Calculations on CdGaAlSe3Te (P1) with MACE-MPA-0 (machine-learned potential) yield a bulk modulus K of 33 GPa.
Calculations on Pd4Mg3In5 (P-43m, cubic) with PET-OMat-S (machine-learned potential) yield a volume per atom of 22.0 Å3/atom.
Calculations on YGaO2S (P4mm, tetragonal) with DFT-HSE06 yield a bulk modulus K of 117 GPa.
With r2SCAN+SOC, we obtain for YZrSb (P4/nmm) a volume per atom of 25.5 Å3/atom.
With DFT (LDA), we obtain for LiN3 (C2/m, monoclinic) a computed direct gap Eg,dir of 3.769 eV.
In experiments on unstrained Cu2O (Pn-3m), the band gap is 2.0 eV (bulk). Calculations on cuprite Cu2O (uniaxially strained by +2.25% along [111], zero transverse strain) with optB88-vdW yield a computed band gap Eg of 0.44 eV.
With DFT-r2SCAN, we obtain for GaAlN2 (P4/nmm) (remark: without LO-TO splitting) a highest optical phonon frequency at Γ of 752 cm⁻¹.
Calculations on Fr2CsK3Br6 (C2/m) with HSEsol+SOC yield a computed band gap Eg of 4.89 eV.
In experiments on AgGaTe2 (I-42d), the volume is 29.51 Å³/atom (diffraction). With r2SCAN+SOC, we obtain for AgGaTe2 (R3m, rhombohedral) a volume per atom of 31.4 Å3/atom.
With DFT-r2SCAN, we obtain for Ni3CuPt2 (C2/m, monoclinic) a DOS near EF (about ±0.4 eV) of 0.895 states/eV per atom, a spin polarization near the Fermi level of -57.52 %, a highest Γ-point phonon frequency of the simulation cell of 248.6 cm⁻¹, a maximum site-projected spin moment of 0.867 Bohr magnetons and an E_mix (ref. NiPt and NiCu, both R-3m) of 20.29 meV atom⁻¹.
Calculations on ScIrGa5 (P4/mmm, tetragonal) with PET-OMat-S (machine-learned potential) yield a bulk modulus K of 93 GPa.
With HSE06+D3(BJ), we obtain for NbS2F2 (P-1) a volume per atom of 16.0 Å3/atom.
With DFT-r2SCAN, we obtain for SrLu2S2H4 (I4/mmm, tetragonal) (+0.5% uniaxial deformation along [100]) a volume per atom of 14.6 Å3/atom.
With DFT (LDA), we obtain for HfPdAgAl (F-43m, cubic) a DOS near EF (about ±0.2 eV) of 0.404 states/eV per atom and an average vF of 5.268 10⁵ m/s.
Calculations on Cu3BS4 (I-42m, tetragonal) with MACE-MPA-0 (machine-learned potential) yield a lowest optical phonon frequency at Γ (imaginary shown as negative) of 90.79 cm⁻¹.
With DFT-PBEsol, we obtain for Ni2AuAl (P4/mmm, tetragonal) a bulk modulus K of 193 GPa.
Calculations on LaPd2Al (R-3m) with DFT-r2SCAN yield a lattice parameter a of 4.385 Å, a lattice parameter c of 15.07 Å, a D_calc of 7.520 g/cc and a mean nearest-neighbor separation of 2.736 Å.
With TASK, we obtain for Zn2Ga3ScO8 (R-3m) a conduction-band effective mass of 0.32 m_0.
Calculations on Rh2CdHg3 (Cmmm, orthorhombic) (+3% uniaxial deformation along [010]) with SCAN yield a computed band gap Eg of 0.00 eV.
Calculations on Ca3Ag2 (P-3m1, trigonal) with PET-MAD-S 1.6 (machine-learned potential) yield a single-crystal elastic constant C44 of 18.20 GPa, a Poisson's ratio (Voigt–Reuss–Hill average) of 0.311, a longitudinal acoustic velocity (polycrystalline average) of 3.682 km/s, an aggregate shear-wave velocity VS of 1.927 km/s and a θD from elastic constants of 207.2 K.
As measured, unstrained YCuO2 (phase not stated) has an optical gap of 3.5 eV. With DFT-PBEsol, we obtain for 2H delafossite YCuO2 (-0.8% biaxial strain parallel to (10-10)) a computed band gap Eg of 2.60 eV.
With DFT-PBEsol, we obtain for HfZrNi4B4 (Cmmm, orthorhombic) ([001]–[010] shear strain: +3.6%) a computed band gap Eg of 0.00 eV.
With DFT-r2SCAN, we obtain for CaLaSe2 (P4/mmm) a single-crystal elastic constant C13 of 19.03 GPa, a single-crystal elastic constant C33 of 145.5 GPa, a single-crystal elastic constant C44 of 24.68 GPa, a Poisson's ratio (Voigt–Reuss–Hill average) of 0.255, a longitudinal acoustic velocity (polycrystalline average) of 4.688 km/s and an aggregate shear-wave velocity VS of 2.690 km/s.
Calculations on TaRu3 (Pm-3m) with PET-OMat-S (machine-learned potential) yield a heat of formation of -0.18 eV atom⁻¹.